Q: What does MACE-MPA-0 (machine-learned potential) give for ZrHfCo4Si4 (Cmmm, #65) (remark: without LO-TO splitting)?
A: The ω_max(Γ) is 475 cm-1.

As measured, unstrained CdTe (F-43m) has a highest zone-centre phonon of 141 cm⁻¹ (Raman scattering).
Task: estimate the HSE06 result for zinc-blende CdTe (F-43m) (+1.6% uniaxial strain along [110]) (remark: without LO-TO splitting).
Answer: ω_max(Γ) 136 cm-1

Q: What does PBEsol give for In3BN3P (P3m1, #156) ((11-20) in-plane biaxial strain of -2%) (remark: without LO-TO splitting)?
A: The ω_max(Γ) is 940 cm-1.

Task: estimate the r2SCAN result for GaNb5 (P2/m, #10) (uniaxial strain ε = +0.75% along [100]) (remark: without LO-TO splitting).
Answer: ω_max(Γ) 239 cm-1

Q: What does r2SCAN give for In3Cd2NaBa6 (Immm, #71) ((010) in-plane biaxial strain of +1%) (remark: without LO-TO splitting)?
A: The ω_max(Γ) is 121 cm-1.

Q: What does r2SCAN give for Fe2CoPtNi2 (P4mm) (-2.4% biaxial strain in the (110) plane, other dimensions held) (remark: without LO-TO splitting)?
A: The ω_max(Γ) is 315 cm-1.

Q: What does HSE06 give for BaPtZn (P63/mmc) (+1% uniaxial strain along [11-20]) (remark: without LO-TO splitting)?
A: The ω_max(Γ) is 162 cm-1.

Task: estimate the optB88-vdW result for Sn2ZrS2Se4 (P-3m1, #164) (remark: without LO-TO splitting).
Answer: ω_max(Γ) 304 cm-1

Q: What does HSE06 give for CdAg2GeSe2S2 (P1, #1) (remark: without LO-TO splitting)?
A: The ω_max(Γ) is 367 cm-1.

Task: estimate the r2SCAN result for Cu3YAs2 (P-3m1, #164) (remark: without LO-TO splitting).
Answer: ω_max(Γ) 202 cm-1

Q: What does PET-OMat-S+D3(BJ) (machine-learned potential) give for Ga2Al2BAs5 (R3m) (+0.5% biaxial strain in the (10-10) plane) (remark: without LO-TO splitting)?
A: The ω_max(Γ) is 631 cm-1.

Q: What does HSE06 give for KRbH2I4 (I222, #23) (remark: without LO-TO splitting)?
A: The ω_max(Γ) is 685 cm-1.